- ordered LaP₀.₂₅As₀.₂₅Sb₀.₅ (P2/m), Te_Sb (site 2 of 2), 1 of 8 replaced: DFT (r2SCAN) lattice constant a 7.740 Å, lattice constant b 4.470 Å, lattice constant c 7.808 Å, mean distance from the doped site to its 6 nearest neighbours 3.277 Å, change in volume per atom -0.283 %
- Sc₅GeS₅, (100)-oriented film, ca. 11 Å thick, in the ordered crystal's own setting: DFT (PBEsol) lattice constant a 5.200 Å, lattice constant b 7.339 Å, mean distance to the nearest neighbour 2.520 Å, height between the outermost atoms 9.474 Å
- Sr₂Ir₄SnSb₃ (C222), Ge_Sb (5-fold site), 1 of 9 replaced: DFT (r2SCAN) lattice constant a 6.318 Å, lattice constant b 6.332 Å, lattice constant c 10.84 Å, mean distance from the doped site to its 5 nearest neighbours 2.527 Å, change in volume per atom -1.152 %
- Pt4Pd3Sb (I4/mmm): DFT (r2SCAN) lattice constant a 4.014 Å, lattice constant c 15.60 Å, density 16.15 g/cm³, mean distance to the nearest neighbour 2.784 Å, shortest distance between two atoms 2.777 Å
- CoPdNi₂Te₆ (R3), Mn_Ni (next to 1 Pd and 6 Te), 1 of 6 replaced: DFT (PBEsol) lattice constant a 6.779 Å, lattice constant c 15.95 Å, mean distance from the doped site to its 7 nearest neighbours 2.651 Å, change in volume per atom 0.704 %
- In5GaP3As3 (Pm): DFT (r2SCAN) lattice constant a 7.270 Å, lattice constant b 4.189 Å, lattice constant c 10.28 Å
- ScCo₄Zn (F4̄3m): DFT (r2SCAN) lattice constant a 6.761 Å
- BaYIn2 (P4/mmm), Sr substituting for Ba, 1 in 8: DFT (r2SCAN) lattice constant a 3.977 Å, lattice constant c 8.035 Å, mean distance from the doped site to its 14 nearest neighbours 3.795 Å, change in volume per atom -0.789 %
- LiH₃O₂ (C2/m): HSE06+D3 lattice constant a 7.269 Å, lattice constant b 8.192 Å, lattice constant c 3.114 Å; vs lab value: a = 7.37, b = 8.26, c = 3.19 Å (diffraction, on the paper's own axes)
- BaLaZn₂Si₂ (P3̄m1): DFT (r2SCAN) lattice constant a 4.271 Å, lattice constant c 9.346 Å, density 5.210 g/cm³, mean distance to the nearest neighbour 2.775 Å, shortest distance between two atoms 2.466 Å
- Mn₂CoGa (F4̄3m), Ti_Co, 1 of 8 replaced: DFT (r2SCAN) (remark: doubtful) lattice constant a 5.924 Å, mean distance from the doped site to its 8 nearest neighbours 2.662 Å, change in volume per atom 1.614 %
- ferroelectric LiNbO3 (R3c), Cu substituting for Li, 12.5% Cu: hybrid DFT (HSE06) lattice constant a 5.150 Å, lattice constant c 13.88 Å, mean distance from the doped site to its 6 nearest neighbours 2.393 Å, change in volume per atom 0.952 %
- TaMo₃S₆Se₂ (P6̄m2), I_Se, 1 of 8 replaced: r²SCAN+D3(BJ) lattice constant a 3.245 Å, lattice constant c 25.08 Å, mean distance from the doped site to its 3 nearest neighbours 2.807 Å, change in volume per atom 0.968 %
- Mg2Cd3STe4 (Imm2): hybrid DFT (HSE06) lattice constant a 4.514 Å, lattice constant b 22.59 Å, lattice constant c 6.326 Å, density 4.779 g/cm³, mean distance to the nearest neighbour 2.684 Å, shortest distance between two atoms 2.457 Å
- rock-salt CrN (Fm3̄m), Ti_Cr, 1 of 16 replaced: DFT (PBEsol) (remark: not the ground state) lattice constant a 4.066 Å, mean distance from the doped site to its 6 nearest neighbours 2.068 Å, change in volume per atom 1.353 %
- TiS₂I₂, 2D sheet: DFT (r2SCAN) lattice constant a 7.184 Å, lattice constant b 11.90 Å, height between the outermost atoms 3.845 Å
- ZrIr2Ni (P4/mmm), Ag substituting for Ni, 1 in 8: DFT (r2SCAN) lattice constant a 3.952 Å, lattice constant c 3.815 Å, mean distance from the doped site to its 12 nearest neighbours 2.810 Å, change in volume per atom 1.237 %
- Nb5Pd2 (I4/mmm): DFT (r2SCAN) lattice constant a 3.302 Å, lattice constant c 22.02 Å, density 9.370 g/cm³, mean distance to the nearest neighbour 2.777 Å, shortest distance between two atoms 2.722 Å
- Li₂TlSbBr₆ (R3̄), Se_Br, 1 of 18 replaced: DFT (r2SCAN) lattice constant a 6.911 Å, lattice constant c 23.55 Å, mean distance from the doped site to its 3 nearest neighbours 2.643 Å, change in volume per atom -1.690 %
- Sc₂AsTe (P6₃/mmc): DFT (r2SCAN) lattice constant a 3.976 Å, lattice constant c 13.35 Å, density 5.315 g/cm³, mean distance to the nearest neighbour 2.775 Å, shortest distance between two atoms 2.706 Å
- Sr₃MgP (Pm3̄m), Se_P, 1 of 8 replaced: DFT (r2SCAN) lattice constant a 5.928 Å, mean distance from the doped site to its 6 nearest neighbours 3.025 Å, change in volume per atom 0.405 %
- GeO (Pca2₁): r²SCAN+rVV10 lattice constant a 5.050 Å, lattice constant b 5.238 Å, lattice constant c 4.742 Å, density 4.693 g/cm³, mean distance to the nearest neighbour 1.923 Å, mean distance from Ge to its 3 nearest neighbours 1.939 Å
- HoCu2Si2 (I4/mmm): DFT (PBEsol) lattice constant a 3.923 Å, lattice constant c 9.882 Å; vs lab value: a = 3.951, c = 9.972 Å (ThCr2Si2 type, powder, 300 K, X-ray diffraction)
- sillimanite (Al₂SiO₅): hybrid DFT (HSE06) lattice constant a 7.692 Å, lattice constant b 5.762 Å, lattice constant c 7.499 Å; vs lab value: a = 7.488, b = 7.681 Å (sillimanite, single crystal, 298 K, Pbnm setting, single-crystal X-ray diffraction, on the paper's own axes)